First-principles data

KNa₄CuO₂Se (space group P4/mmm) / PBEsol+U / electron effective mass: 0.51 m_e
CdMg₃S₃Se (space group R3m) / SevenNet-0 (machine-learned potential) (remark: without LO-TO splitting) / highest zone-center phonon: 335 cm-1
D022 VNi₃ (space group I4/mmm), (001) biaxial strain, ε = +1.5% / HSE06 / volume: 10.9 Å³/atom [experiment: unstrained VNi3 (I4/mmm): volume 11.31 Å³/atom (diffraction)]
CoHgC₄N₄Se₃S (space group P1) / MACE-MPA-0 (machine-learned potential) / volume: 23.5 Å³/atom
Ga5PAs3Sb (space group R3m) / GFN1-xTB (tight binding) / volume: 24.7 Å³/atom
Al3NPAs (space group Imm2), -1% uniaxial strain along [010] / PBEsol / energy relative to the unstrained cell: 0.740 meV/atom / uniaxial stress, positive in tension: -1.394 GPa
FeIr₂Rh (space group I-4m2), 6 GPa / HSE06 / computed band gap: 0.00 eV
In₃AlNSb₃ (space group Amm2) / LDA / density of states within about 0.2 eV of the Fermi level: 0.266 states/eV per atom
YHfInAl (space group P4mm) / PBEsol / lowest optical phonon at the zone centre (negative if imaginary): 90.57 cm⁻¹
AgNiP (space group F-43m), at the lattice parameters of CuNiP / LDA / density of states within about 0.2 eV of the Fermi level: 0.516 states/eV per atom / mean Fermi velocity: 7.168 10⁵ m/s / largest spin moment on one atom: 0.000 μB
MgZnO2 (space group Cmmm), +0.75% biaxial strain in the (001) plane / r²SCAN / mean lattice thermal conductivity at 300 K: 28.86 W/(m K) / mean lattice thermal conductivity at 300 K with a single isotope of each element: 30.62 W/(m K)
SiSSe (space group C2/m), (001) biaxial strain, ε = -3% / HSE06+D3 / computed band gap: 3.35 eV
Ga₇P₆Sb (space group R3m), at the lattice parameters of In₇P₆Sb / r²SCAN / lowest optical phonon at the zone centre (negative if imaginary): 36.50 cm⁻¹
TiMoPtNi (space group Pmmm) / HSE06 / volume: 13.9 Å³/atom
lead selenide (PbSe) (space group P6₃mc) / rVV10 / formation energy: -0.35 eV/atom [experiment: PbSe (Fm-3m): formation enthalpy -102.9 kJ/mol (298 K)]
La₂AgSi (space group Fm-3m) / PET-OMAD-S (machine-learned potential) / bulk modulus: 63 GPa
MgCd3O4 (space group Pmmm) / SCAN0 / computed band gap: 2.24 eV
ScVB4 (space group P6/mmm) / LDA (VWN) / density of states within about 0.2 eV of the Fermi level: 0.204 states/eV per atom
CaHe₂HfF₆ (space group Fm-3m) / MS2 / computed band gap: 8.07 eV
LaNi4Ag (space group F-43m) / r²SCAN / Poisson's ratio (Hill average): 0.335 / longitudinal speed of sound in a polycrystal: 4.679 km/s / transverse speed of sound in a polycrystal: 2.329 km/s / elastic Debye temperature: 317.5 K
CsTlSnCl₅Br (space group Imm2) / LDA (remark: without LO-TO splitting) / highest zone-center phonon: 293 cm-1
TaVWRu (space group P4mm), -4.5% axial strain along [110] at fixed cross-section / r²SCAN / computed band gap: 0.00 eV
La₂AgCuSi₂ (space group P-6m2) / r2SCAN+D4 / formation energy: -0.63 eV/atom
Ca₄Nb₂S₉ (space group P6₃/m) / MACE-MPA-0 (machine-learned potential) / volume: 24.8 Å³/atom